Formula	Space group	System	Functional	Remark	Result	measured
InAlSb2	P-4m2	(112) surface	DFT-r2SCAN	-	E_surf 0.5 J m-2	-
MgSiAsP	I212121	(102) surface	DFT-r2SCAN	-	E_surf 0.8 J m-2	-
γ''-NbNi₃	-	-	isotropic Eliashberg theory in r²SCAN	-	isotropic Eliashberg T_c 0.0 K	-
CaCu₂O₄	#88	-	HSE06, without spin-orbit coupling	-	calculated photodiode band gap 2.25 eV	-
B2 RuGa	Pm-3m	(210) surface	DFT-r2SCAN	-	E_surf 2.2 J m-2	-
Ge₂S₂Te	#9	-	DD-RSH-CAM with spin-orbit coupling	-	calculated minimum direct energy gap less the fundamental gap with the dielectric-dependent range-separated hybrid DD-RSH-CAM 0.41 eV	-
HgMg₂Te₃	#9	-	G0W0 with spin-orbit coupling	-	calculated electronic band gap 2.3 eV	-
Sr2Mg(BO3)2	C2/m	-	r²SCAN+rVV10	-	volumetric mass density 4.29 g/cm^3; energy relative to competing phases -35 meV atom⁻¹; cohesive energy E_c 6.33 eV/atom	-
HgCd2SeS2	Cmc21	-	r²SCAN+rVV10	-	lattice thermal conductivity along the a axis at 300 K from the Boltzmann transport equation with r2SCAN 0.85 W/(m K); component of the lattice thermal conductivity tensor along b at 300 K (DFT-r2SCAN, BTE) 0.95 W/(m K); c-axis lattice thermal conductivity at 300 K from the Boltzmann transport equation with r2SCAN 1.15 W/(m K); phonon mean free path at 50% cumulative lattice thermal conductivity at 300 K (BTE, r2SCAN) 9.0 nm; κ_L (avg., isotopically pure, 300 K, r2SCAN-BTE) 0.99 W/(m K); proportion of heat-carrying phonon scattering due to four-phonon interactions in an r2SCAN BTE calculation at 300 K 33.2 %	-
CrNa₂O₄Rb	#121	-	r²SCAN+U, with HSE06's ε∞	-	maximum thickness-extensional electromechanical coupling k_t² 2.9 %; maximum piezoelectric voltage constant g_33 143.2 mV m/N; (e31,f²/ε)_max 6.0 GPa; highest piezoelectric coupling k² for thickness-shear vibration 10.5 %	-
Be₂MgTe₃	#9	-	DFT-r2SCAN	-	volumetric mass density 4.52 g/cm^3; energy relative to competing phases 45 meV atom⁻¹; cohesive energy E_c 3.31 eV/atom	-
Sr7Mo4O19	C2/m	-	HSEsol	-	V/N 13 Å³ per atom	-
NdB6	Pm-3m	(110) surface	DFT-r2SCAN	-	work function Φ 3.7 eV	work function 3.16 eV (single crystal, (110) face, 295 K, photoemission)
CdI2-type silicon(IV) sulfide	#164	-	Boltzmann equation in r²SCAN+rVV10	-	relative coherence contribution to the lattice thermal conductivity at 300 K (BTE, r2SCAN) 0.57 %; κ_L,max/κ_L,min at 300 K (r2SCAN, BTE) 12.25; κ_lat along the lowest-conductivity axis (T = 300 K, BTE, r²SCAN) 2.90 W/(m K); average frequency-normalised phonon linewidth at 300 K (Boltzmann transport, r2SCAN) 1.03 %; isotropic average of the lattice thermal conductivity tensor at 300 K (Boltzmann transport, r2SCAN meta-GGA) 24.65 W/(m K)	-
Mn5Si3-type Si₃Y₅	-	-	DFT-r2SCAN	-	intermediate-to-maximum principal plasma frequency ratio 0.98; planar-surface α_s 52 %; luminous transmittance in daylight (10 nm film) 29 %; negative of the ratio of the real to the imaginary part of the permittivity at 532 nm 0.00; optical reflectance for 532 nm light 44 %; ΔR between polarizations at 532 nm 3 points	-
Nd3Cu3Sb4	I-43d	gap: HSE06, wavelength: 589, thickness: 500	r²SCAN with independent particles and HSE06's gap, where absorption reaches 1 per μm	by direct transitions alone, 0.27 eV above the indirect gap	photon energy at α = 1 × 10⁴ cm⁻¹ 0.71 eV	-
O₄PtZn₂	#74	-	DFT-r2SCAN	-	elastic shear modulus 57 GPa; E 153 GPa	-
Ag₂BeS₄Sn	#82	-	DFT-r2SCAN	-	heat of formation -0.5 eV/atom	-
AsInSZn	#160	-	r²SCAN+rVV10	-	lattice thermal conductivity along the a axis at 300 K from the Boltzmann transport equation with r2SCAN 8.49 W/(m K); component of the lattice thermal conductivity tensor along b at 300 K (DFT-r2SCAN, BTE) 8.49 W/(m K); c-axis lattice thermal conductivity at 300 K from the Boltzmann transport equation with r2SCAN 8.72 W/(m K); phonon mean free path at 50% cumulative lattice thermal conductivity at 300 K (BTE, r2SCAN) 104.2 nm; κ_L (avg., isotopically pure, 300 K, r2SCAN-BTE) 8.62 W/(m K); proportion of heat-carrying phonon scattering due to four-phonon interactions in an r2SCAN BTE calculation at 300 K 18.9 %	-
BeGeAs2	I-42d	temperature: 300, grain: 20, mass of: Be, mass: 200.0	Boltzmann equation in the hybrid HSE06, with Be's mass set to 200	-	off-diagonal share of the phonon thermal conductivity at 300 K in an HSE06 BTE calculation with the mass of one atomic species changed 0.46 %; proportion of heat-carrying phonon scattering due to 4-phonon interactions at 300 K (Peierls-Boltzmann equation, HSE06 hybrid functional, one element assigned a different mass) 6.6 %; phonon mean free path at 50% cumulative lattice thermal conductivity at 300 K (BTE, HSE06, one element's mass changed) 688.8 nm; κ_L along a at 300 K (HSE06 BTE, one element's mass changed) 24.87 W/(m K); lattice thermal conductivity along the b axis at 300 K from the Boltzmann transport equation in HSE06 with the atomic mass of one element changed 24.87 W/(m K); c-axis lattice thermal conductivity κ_l at T = 300 K from Boltzmann transport with the HSE06 hybrid functional and a modified mass for one element 25.53 W/(m K)	-
AgLa₃S₇Sn	#173	-	r²SCAN+rVV10	-	r2SCAN-BTE phonon thermal conductivity at 300 K, maximised over all directions 2.84 W/(m K)	-
Hf3RhO	Cmcm	-	DFT-r2SCAN	-	volumetric mass density 13.39 g/cm^3; energy relative to competing phases 24 meV atom⁻¹; cohesive energy E_c 6.99 eV/atom; density of states at the Fermi energy 0.41 per eV per atom	-
Fe₈Si	#139	-	DFT-r2SCAN	-	largest site-resolved magnetic moment 2.74 μ_B; μ_0M_s 2.28 T; Fermi-level spin polarization magnitude 38 %; min(E_non-FM) − E_FM 216 meV per magnetic atom	-
Sr4GeN4	P21/c	-	DFT-r2SCAN	-	r2SCAN-BTE phonon thermal conductivity at 300 K, maximised over all directions 2.37 W/(m K)	-